Compound & Space group & System & Method & Remark & Result & observed \\
\hline
CdHgSe2 & P3m1 & (11-20) surface, 8.7 Å film & revPBE & - & calculated direct gap E$_g$,dir 1.431 eV & - \\
LaCu$_2$Ni$_3$ & No. 191 & - & DFT (PBEsol) & - & formation enthalpy -0.24 eV atom⁻¹ & formation enthalpy = -128.3 kJ/mol, or -0.2216 eV/atom (298 K) \\
TiSi2-type titanium digermanide(100) & - & 5.0 Å slab & optB88-vdW & - & WF 4.18 eV & - \\
CdSiCTe & No. 160 & - & DFT (r2SCAN) & - & unit-cell parameter a 3.930 Å; c lattice constant 20.20 Å; mass density 5.166 g cm⁻³; average distance from each atom to its closest neighbor 2.113 Å; shortest interatomic distance d$_{min}$ 1.734 Å & - \\
chromic fluoride & No. 167 & - & vdW-DF2 & - & calculated largest eigenvalue gap in the neighborhood of the Fermi level 1.315 eV; calculated E$_{LUMO}$ − E$_{HOMO}$ 1.315 eV & - \\
Sb$_2$Se$_2$Te & No. 166 & neutral native Sb interstitial, cell size N$_{atoms}$ = 35 & PBE+D3(BJ) & - & greatest distance moved by any host atom 0.730 Å & - \\
NiTeSe & No. 156 & - & DFT (PBEsol) & - & cell volume per atom 19.3 Å^3/atom & - \\
Tl$_3$NSeS$_2$ & No. 8 & - & DFT (PBE) & doubtful: the gap is so narrow that the bands may be inverted & directionally averaged hole effective mass (harmonic mean) 0.908 m_0 & - \\
niobium monophosphide(110) & No. 109 & 5.9 Å slab & DFT (PBEsol) & - & WF 3.87 eV & - \\
chalcopyrite zinc tin diphosphide(110) & No. 122 & 4.0 Å slab & PBEsol+D3 & - & E$_{vac}$ − E$_{VBM}$ 5.40 eV & ZnSnP2 (I-42d): ionisation energy = 5.2 eV \\
InGaSe2 & P63mc & Ge substituting for Ga, under -1.5% of biaxial strain in the (0001) plane, 1 in 8 & PBE+D3(BJ) & - & unit-cell parameter a 3.831 Å; c lattice constant 16.60 Å; average distance from the dopant site to its 4 nearest neighbors 2.593 Å; relative variation of the volume per atom -0.066 % & - \\
anosovite-type tritantalum pentanitride(001) & - & 5.1 Å slab & RPBE & - & calculated direct gap E$_g$,dir 0.812 eV & - \\